{"formula": "Sr3S2Se", "sg": "P-3m1", "xc": "r²SCAN", "m_h* (harmonic average over directions) [m_e]": 0.585, "G_VRH [GPa]": 33.25, "VRH-averaged elastic modulus E [GPa]": 81.55, "elastic stiffness c11 [GPa]": 91.46, "elastic stiffness c12 [GPa]": 25.13}
{"formula": "Sr2SiN2F2", "sg": "P-3m1", "xc": "r²SCAN", "remark": "without LO-TO splitting", "ω_max(Γ) [1/cm]": 1302}
{"formula": "hafnium disulfide (HfS2)", "sg": "C2/m, No. 12", "xc": "DD-r²SCANH", "calculated bandgap [eV]": 2.0, "experimental value": "HfS2 (P-3m1): band gap = 1.9 eV"}
{"formula": "BaPbF6", "sg": "R-3m", "xc": "r²SCAN+SOC", "volume [Å³/atom]": 16, "experimental value": "volume = 15.08 Å³/atom (diffraction)"}
{"formula": "A15 IrCr3", "xc": "optB88-vdW", "lowest zone-centre optic mode frequency (negative when imaginary) [1/cm]": 86.50}
{"formula": "Mg4P6Sb12S", "sg": "I-43m, No. 217", "xc": "MS1", "ΔE_f [eV atom⁻¹]": 0.2}
{"formula": "EuIr2Ge2", "sg": "I4/mmm", "xc": "r²SCAN", "remark": "without LO-TO splitting", "ω_max(Γ) [1/cm]": 261}
{"formula": "CdZnSn2O6", "sg": "R3", "case": "on the lattice of CoZnSn2O6", "xc": "HSE06", "mean distance to the closest neighbouring atom [Å]": 2.022, "average Cd-site bond length (6 nearest neighbors) [Å]": 2.284}